Simulation summary

Li9BN4 (space group C2/m) | DFT-HSE06 | total magnetic moment per atom 0.0 μ_B/atom
RbCo2O4 (space group I-4) | DFT-HSE06 | calculated minimum direct band gap 2.82 eV | theoretical density 3.53 g/cm3 | formation energy with respect to competing phases 99 meV/atom
CsK2Bi (space group Fm-3m) | r2SCAN+rVV10 | enthalpy of formation -0.6 eV/atom
Hf2Co9Si8 (space group P6/mmm) | DFT-r2SCAN | volume 12 Å^3/atom
Ag3TaSe4 (space group I-42m) | vdW-DF-cx | volume 24 Å^3/atom
Hg2GeSe4 (space group I-4) | HSEsol | calculated minimum direct band gap 1.21 eV | theoretical density 7.20 g/cm3 | formation energy with respect to competing phases -15 meV/atom [experimental value: band gap = 1.17 eV (low-temperature tetragonal), density = 7.179 g/cm³ (tetragonal, low-temperature modification, calculated from X-ray cell)]
Tl2NbVBr6 (space group P21/m) | r2SCAN+U+rVV10 | enthalpy of formation -1.0 eV/atom
Rh2Sb (space group Fm-3m) | DFT-PBEsol | ρ_ph(300 K) along the most conductive axis 5.24 uOhm cm | ρ_max/ρ_min over crystal directions 1.00 | phonon-limited electrical resistivity at 77 K from the Ziman formula 0.93 uOhm cm | phonon-limited temperature coefficient of resistivity α (300 K) 0.35 % per K | electron mean free time in the Drude model at 300 K 28.3 fs | unscreened plasma energy ħω_p calculated with the PBEsol functional 5.75 eV
TaNbO2N2 (space group P-1) | r2SCANh | enthalpy of formation -2.1 eV/atom
SrCo12B6 (space group R-3m) | DFT-r2SCAN | largest site-resolved magnetic moment 1.37 μB | saturation magnetisation μ_0M_s 0.63 T | absolute spin polarisation at the Fermi level 13 %
CsCoAlF6 (space group C2/m) | r2SCAN+U | theoretical density 4.22 g/cm3 | formation energy with respect to competing phases -33 meV/atom
Na2CuInF7 (space group Imma) | DFT-r2SCAN | theoretical density 4.03 g/cm3 | formation energy with respect to competing phases 12 meV/atom | cohesive energy (E_coh) 3.95 eV/atom
LuB12 (space group Fm-3m) | DFT-r2SCAN | total magnetic moment per atom 0.0 μ_B/atom
GaIr3Se5 (space group Pmn21) | DFT-HSE06 | calculated minimum direct band gap 0.76 eV
Cu4Mn3O8 (space group R-3m) | DFT-PBE | enthalpy of formation -1.1 eV/atom
Rb2MgMnF6 (space group P4/mmm) | r2SCAN+U | volume 14 Å^3/atom
NiSe (space group P63/mmc) | DFT-r2SCAN | total magnetic moment per atom 0.0 μ_B/atom
RhGe3O8 (space group Cmmm), double counting: following, kelvin: 600 | PBEsol+DMFT at 600 K | magnetic-ion share of the DOS at whichever edge of that gap has the smaller share 57 %
SrEu2HgSe4 (space group Cmmm) | r2SCAN+rVV10 | enthalpy of formation -1.7 eV/atom
RbSnF3 (space group R3m) | r2SCAN+rVV10 | calculated band gap E_g 3.8 eV
MnCr2O2F4 (space group P42/mnm) | r2SCAN+U+rVV10 | volume 11 Å^3/atom
NaThAu2Ge2 (space group P-3m1) | DFT-r2SCAN | modulus of elasticity in shear 25 GPa | Young's modulus 63 GPa
Hg3Te2Cl2 (space group I213) | DFT-PBE | volume 32 Å^3/atom [experimental value: volume = 29.01 Å³/atom (diffraction)]
Cr2O3(AsO4) (space group P1), element: Li | r2SCAN+U | average Li intercalation voltage 4.14 V | specific capacity Q at full Li insertion 90 mAh/g
Cu2CdHfSe4 (space group I-42m) | DFT-r2SCAN | calculated band gap E_g 1.2 eV
K2LiCoF6 (space group Fm-3m) | r2SCAN+U | total magnetic moment per atom 0.0 μ_B/atom
Li8GdCu (space group P4mm) | DFT-r2SCAN | volume 21 Å^3/atom
CaTmNiGe3 (space group P6/mmm) | DFT-r2SCAN | theoretical density 6.76 g/cm3 | formation energy with respect to competing phases 20 meV/atom | N(E_F) 0.32 per eV per atom
AuCdSn (space group P-3m1) | DFT-r2SCAN | theoretical density 9.32 g/cm3 | cohesive energy (E_coh) 2.71 eV/atom | N(E_F) 0.377 per eV per atom
Rb2ZnFeO4 (space group I-4) | DFT-PBE | total magnetic moment per atom 0.0 μ_B/atom
Cs4NaGdTe4 (space group I-4) | DFT-PBE | volume 55 Å^3/atom
Rb3Mn2Ge2O8 (space group P1) | DFT-PBE | enthalpy of formation -1.6 eV/atom